Simulation summary

Task: estimate the DFT-PBE result for ordered Ge0.5Si0.5O2 (Imm2, orthorhombic) (at 7.5 GPa).
Answer: volume 15.8 Å³ per atom

Experimentally, InAs (F-43m) has a volume of 27.79 Å³/atom (diffraction).
Task: estimate the DFT-PBEsol result for wurtzite InAs (P6_3mc, hexagonal).
Answer: volume 28.1 Å³ per atom

Q: What does PET-MAD-S 1.6 (machine-learned potential) give for GaScAl2O6 (R3, rhombohedral)?
A: The volume is 9.5 Å³ per atom.

Q: What does PET-OMAD-S (machine-learned potential) give for ZrMoO4 (P21) (+3% uniaxial strain along [001])?
A: The volume is 10.9 Å³ per atom.